[PET-OMat-S (machine-learned potential)] FeMn (P4/mmm, no. 123): E_f = 0.00 eV per atom
[DFT (PBEsol)] SSb4Se2Te3, bismuth substituting for selenium (BiSe) (6-fold site) in a sheet, 1 in 4 (remark: doubtful): work function φ = 5.18 eV
[MACE-MPA-0 (machine-learned potential)] TaTi (Pm-3m, no. 221): atomic volume = 17.4 Å³/atom
[DFT (PBE)] AsGa7Sb6 (Cm, no. 8), tin substituting for antimony (SnSb) (site 3 of 6), 1 in 18 (remark: doubtful): density of states within about 0.4 eV of the Fermi energy = 0.100 states/eV per atom
[r2SCAN meta-GGA] (0 0 1)-oriented Ni surface, 15.8 Å film: density of states at the Fermi level = 1.193 states/eV per atom, spin polarization around the Fermi energy = -77.48 %, largest atomic spin magnetic moment = 0.864 Bohr magnetons
[PET-MAD-S 1.6 (machine-learned potential)] ScGaF6 (R-3): E_f = -3.60 eV per atom
[r2SCAN+D3(BJ)] Hf3S8Ti (P2/m, no. 10), neutral titanium self-interstitial (Ti_{i}), 24-atom cell (remark: doubtful: the moment doesn't fit the electron count, so bands are partly filled on this k-mesh): calculated widest DOS gap near the Fermi level EF = 0.379 eV, calculated E_LUMO − E_HOMO = 0.000 eV
[DFT-LDA] GeSiTi2, film, in (100) orientation,, about 7 Å thick (on the ordered crystal's own axes), with V for the outermost Ti: calculated energy gap = 0.00 eV
[PW91] OZn: atomic volume = 12.3 Å³/atom [experiment: volume = 11.90 Å³/atom (298 K, diffraction)]
[DFT (PBE)] AgCuAu2Sn2 (Immm), (100) surface, 4.0 Å film: surface energy σ = 0.60 J/m2
[DFT (PBEsol)] NbO10Sb3 (Cm, no. 8): atomic volume = 14.1 Å³/atom
[DFT (PBE)] MnP-type PdGe (Pnma): density of states within about 0.4 eV of the Fermi energy = 0.268 states/eV per atom
[EAM (force field)] Co2NiPt3 (C2/m, no. 12) (remark: without LO-TO splitting): highest-frequency Γ mode without LO–TO splitting = 253 cm-1
[DFT (PBE)] (11-20)-oriented B3N2P surface (P3m1, no. 156), 5.5 Å film: valence band maximum below the vacuum level = 5.05 eV
[MACE-MPA-0 (machine-learned potential)] (1 1 0)-oriented MgMnN2 surface (I-42d, no. 122), 4.8 Å film: surface energy σ = 1.16 J/m2
[PBE+D3(BJ)] Se8Sn3Zr (P-3m1, no. 164): atomic volume = 25.2 Å³/atom